crystal	symmetry	case	experimental value	method	result
Sc₆P₂S₃O	P1̄	substitutional Se impurity at the P site, site fraction 1/6	-	r2SCAN	unit-cell edge length a 3.637 angstrom; b 7.305 angstrom; c lattice constant 8.188 angstrom; doped-site bond distance d_avg, averaged over the 6 nearest neighbours 2.669 angstrom; relative change in volume per atom 0.645 %
TaNbAu	P4/nmm	-	-	r2SCAN	unit-cell edge length a 3.362 angstrom; c lattice constant 9.401 angstrom; ρ_calc 14.71 g/cm3; average nearest-neighbor distance ⟨d_NN⟩ 2.827 angstrom; average nearest-neighbor distance around Nb (CN = 14) 3.050 angstrom; average nearest-neighbor distance around Ta (CN = 14) 3.033 angstrom
Sc8As3Se4	C2/m	S substituting for Se (site 1 of 3), 12.5% S	-	r2SCAN	unit-cell edge length a 10.78 angstrom; b 10.80 angstrom; c lattice constant 7.617 angstrom; doped-site bond distance d_avg, averaged over the 6 nearest neighbours 2.682 angstrom; relative change in volume per atom -0.950 %
SrSn5Te6	C2/m	-	-	r2SCAN	unit-cell edge length a 7.915 angstrom; b 13.66 angstrom; c lattice constant 7.926 angstrom
Fr₂Ga₃	Fmmm	substitutional Zn impurity at the Ga site (5-fold site), site fraction 1/18	-	r2SCAN	unit-cell edge length a 8.885 angstrom; b 8.875 angstrom; c lattice constant 17.31 angstrom; doped-site bond distance d_avg, averaged over the 5 nearest neighbours 2.632 angstrom; relative change in volume per atom -0.443 %
InTe	Fm-3m	Cu substituting for In, 1 in 16	-	r2SCAN	unit-cell edge length a 6.184 angstrom; doped-site bond distance d_avg, averaged over the 6 nearest neighbours 2.935 angstrom; relative change in volume per atom -2.120 %
SrVSi2O7	Cmcm	-	a = 5.33, b = 14.64, c = 7.06 Å (diffraction, on the paper's own axes)	r2SCAN	unit-cell edge length a 5.308 angstrom; b 14.60 angstrom; c lattice constant 7.031 angstrom
YRuRh2C	Cmmm	-	-	r2SCAN	unit-cell edge length a 5.881 angstrom; b 5.889 angstrom; c lattice constant 4.113 angstrom
MgCd₃SSe₃	Cm	-	-	r2SCAN	unit-cell edge length a 15.71 angstrom; b 4.269 angstrom; c lattice constant 7.369 angstrom
stannite Ag₂CdSnSe₄	-	-	-	r2SCAN	unit-cell edge length a 6.007 angstrom; c lattice constant 12.43 angstrom
ZrTiMo2Si4	Pmm2	Ta substituting for Zr, 1 in 4	-	r2SCAN	unit-cell edge length a 3.041 angstrom; b 7.788 angstrom; c lattice constant 5.276 angstrom; doped-site bond distance d_avg, averaged over the 12 nearest neighbours 2.861 angstrom; relative change in volume per atom -1.053 %
Cd₃Hg₂S₃Se₂	C2	-	-	HSE06	unit-cell edge length a 13.41 angstrom; b 6.002 angstrom; c lattice constant 9.486 angstrom; ρ_calc 6.099 g/cm3; average nearest-neighbor distance ⟨d_NN⟩ 2.574 angstrom; conventional unit cell angle β 135.0 °